Computed values

Crystal  Symmetry  Theory  Calculated band gap [eV]  measured
As1 Bi1 Mg2 O6  Cmcm  HSE06  4.86  -
F3 Ge2 H1 In4 O9  Pc  HSE06  3.98  -
HgInAlTe4  I-4  HSE06  1.78  -
AgAlTe2  I-42d  DD-r2SCANH with spin-orbit coupling  2.22  band gap = 2.2 eV (chalcopyrite)
Na1 P1  P2₁2₁2₁  HSE06  1.59  -
As2 Ba1 O8 Sn1  C2/m  HSE06  4.84  -
Ni2 S4 Zn1  Fd3̄m  HSE06  0.00  -
As1 Ba1 K1 O4  Pnma  DD-r2SCANH with spin-orbit coupling  8.07  -
rutile-type SiO₂  -  HSE06  7.66  optical gap = 8.75 eV (single crystal, 290 K, optical absorption threshold)
ZrCuSn2  P4/nmm  HSE06  0.00  -
Au1 La1 O1  P4/nmm  HSE06  0.38  -
tetragonal TlInTe2  I4/mcm  r2SCANh  1.36  band gap = 0.86 eV (indirect)
O3 Pd1 Sr2  Immm  r2SCAN+rVV10  0.58  -
Ba4 Hf3 O10  I4/mmm  DD-RSH-CAM with spin-orbit coupling  6.43  -
Ba1 In4 Te7  Pmn2₁  r2SCAN+rVV10  1.20  -
Al1 As1 Ga2 Se3  P1  r2SCAN  1.63  -